crystal & space group & functional & shear modulus μ [GPa] & Young's modulus of elasticity [GPa] & Poisson ratio (ν) & theoretical density [g/cm³] & bulk modulus under hydrostatic loading [GPa] & A$_U$ & observed \\
\hline
SnMnY$_2$O$_6$ & R3 & r²SCAN+U & 58.4 & 154 & 0.31 & 5.66 & 131 & 0.28 & - \\
BaCu4P2 & R-3m & r2SCAN & 26.5 & 72.6 & 0.37 & 6.48 & 93.7 & 11 & - \\
AuNi$_2$Si$_4$ & R-3m & r2SCAN & 59.9 & 160 & 0.34 & 7.23 & 162 & 1.4 & - \\
PbCa & P4/mmm & r2SCAN & 22.2 & 56.1 & 0.26 & 6.98 & 39.0 & 0.28 & - \\
Co$_2$TiY & P4/mmm & r2SCAN & 61.1 & 154 & 0.26 & 6.58 & 106 & 0.17 & - \\
AuMg$_4$Ba & Pmma & r2SCAN & 16.7 & 42.9 & 0.28 & 4.39 & 32.2 & 1.0 & - \\
rock-salt cesium bromide & Fm-3m & r²SCAN+rVV10 & 5.6 & 14.7 & 0.32 & 3.75 & 13.9 & 6.5 & CsBr (Pm-3m): shear modulus 8.6 GPa, Young's modulus 22.2 GPa (polycrystal, 300 K, Hill average computed from single-crystal elastic constants), Poisson's ratio 0.259 (polycrystal, 300 K, Hill average computed from single-crystal elastic constants), density 4.456 g/cm³ (single crystal, 298 K), bulk modulus 15.8 GPa (295 K, average of room-temperature measurements in Landolt-Börnstein) \\
Zn$_4$CrHf & F-43m & r2SCAN & 59.9 & 153 & 0.28 & 9.14 & 114 & 0.14 & - \\